Calculated properties

HSE06 run on ZrS₂ (space group No. 166), at the lattice parameters of ZrSe₂ finished: calculated band gap = 2.04 eV [lab value: unstrained ZrS2 (phase not stated): band gap 1.68 eV (single crystal, 298 K, indirect, E perpendicular to c, optical transmission)]
r²SCAN run on K₂Li₂SnSe₄ (space group No. 12) (remark: without LO-TO splitting) finished: highest zone-center phonon = 427 cm-1
r²SCAN+SOC run on Zr₂RuSi₂ (space group No. 71), +1% axial strain in the [001] direction finished: density of states within about 0.2 eV of the Fermi level = 0.517 states/eV per atom, energy relative to the unstrained cell = 1.487 meV/atom, uniaxial stress, positive in tension = 2.819 GPa
r²SCAN run on InGa₂Al₃As₆ (space group No. 156), +4.5% (0001) biaxial strain finished: volume = 25.5 Å³/atom
PET-MAD-S 1.6+D3(BJ) (machine-learned potential) run on ordered In₀.₅Ga₁.₅Te₅ (space group No. 8) finished: volume = 32.9 Å³/atom
optB88-vdW run on Rb2K2Sr3CaP4 (space group Fmm2) finished: calculated smallest direct gap = 1.148 eV
PBEsol run on Mg₂HgSeTe₂ (space group No. 8), at the lattice parameters of Cd₂HgSeTe₂ finished: lowest optical phonon at the zone centre (negative if imaginary) = 34.19 cm⁻¹
rev-vdW-DF2 run on WRu4Al3 (space group I4/mmm), -1.5% uniaxial strain along [100] finished: density of states within about 0.2 eV of the Fermi level = 0.325 states/eV per atom
r²SCAN run on B20 NiSi, -3% (001) biaxial strain finished: lowest optical phonon at the zone centre (negative if imaginary) = 95.01 cm⁻¹
HISS run on Ba₂AgCuP₂ (space group No. 187) finished: volume = 24.9 Å³/atom
PBEsol run on InAl3P2As2 (space group Cm) finished: calculated band gap = 1.38 eV
PBEsol run on RhCu₅ (space group No. 123) finished: volume = 11.8 Å³/atom
HSE06 run on Sr₂PtAgN (space group No. 123) finished: calculated band gap = 0.00 eV
MACE-MPA-0+D3(BJ) (machine-learned potential) run on YSbO₂S (space group No. 156) (remark: without LO-TO splitting) finished: highest zone-center phonon = 459 cm-1
HSE06 run on NaLi3Be2S4 (space group Cm) finished: lattice constant a = 11.71 Å, lattice constant b = 5.331 Å, lattice constant c = 5.764 Å, density = 2.014 g/cm³, mean distance to the nearest neighbour = 2.280 Å, β of the conventional cell = 119.4 °
vdW-DF-cx run on HfAuZn2 (space group Fm-3m) finished: volume = 16.0 Å³/atom
EAM (force field) run on PtNi₂Co₃ (space group No. 123) finished: shear modulus (Hill average) = 63.00 GPa, Young's modulus (Hill average) = 169.5 GPa, elastic constant C11 = 280.6 GPa, elastic constant C12 = 110.5 GPa, elastic constant C13 = 163.8 GPa, elastic constant C33 = 209.9 GPa
r²SCAN run on Mg2Si (space group P-62m) finished: density of states within about 0.2 eV of the Fermi level = 0.197 states/eV per atom
r²SCAN run on LuNbO₄ (space group No. 12) finished: calculated smallest direct gap = 4.042 eV
PBEsol run on Ta₄CuAu₂ (space group No. 65), at the lattice parameters of Ta₄CuNi₂ (remark: without LO-TO splitting) finished: highest zone-center phonon = 384 cm-1
PBEsol run on Ru₃Ir (space group No. 194) finished: formation energy = -0.05 eV/atom
PBEsol run on Sr₂MgSe₃ (space group No. 164) finished: bulk modulus = 51 GPa
HSE06 run on pseudowollastonite-type SrSiO₃, +1.6% (100) biaxial strain finished: lattice constant a = 12.26 Å, lattice constant b = 7.283 Å, lattice constant c = 11.07 Å, density = 3.560 g/cm³, mean distance to the nearest neighbour = 1.786 Å, shortest distance from O to its first shell of neighbours = 1.595 Å [lab value: SrSiO3 (C2/c): a = 12.305, b = 7.129, c = 10.861 Å (single crystal, single-crystal diffraction, on the paper's own axes); unstrained SrSiO3 (monoclinic, C2/c): density 3.65 g/cm³]
PET-OMat-S+D3(BJ) (machine-learned potential) run on ordered GaTe₀.₇₅Se₀.₂₅ (space group No. 6), +1.5% shear, axes [100] and [010] (remark: without LO-TO splitting) finished: highest zone-center phonon = 281 cm-1